Computed values

HSE06+D3 run on CO2-III finished: calculated direct band gap = 8.761 eV
GW (G0W0 from r2SCAN) run on tetragonal P2Zn3, -1% biaxial strain parallel to (001) finished: calculated direct band gap = 0.974 eV; vs experimental value: unstrained P2Zn3 (P42/nmc): band gap 1.5 eV
PBEsol0 run on ferroelectric LiO3Ta [No. 161] finished: calculated direct band gap = 6.004 eV; vs experimental value: smallest direct gap 4.9 eV (298 K)
DFT (r2SCAN) run on vacancy-ordered double perovskite Cs2PtBr6 [Fm-3m] finished: calculated direct band gap = 1.603 eV; vs experimental value: optical gap 1.88 eV (powder)
hybrid DFT (HSE06) run on rhombohedral LuOPZn [No. 166] finished: calculated direct band gap = 1.873 eV
SOGGA11-X run on monoclinic C4OS5 [No. 7], pressurized to 2 GPa finished: calculated direct band gap = 3.958 eV
mTASK run on rhombohedral BiLi2O6Ta [No. 146], [0001], [11-20] shear strain component = +1.5% finished: calculated direct band gap = 2.613 eV
sX-LDA run on monoclinic Ge4Si3 [No. 12] finished: calculated direct band gap = 1.168 eV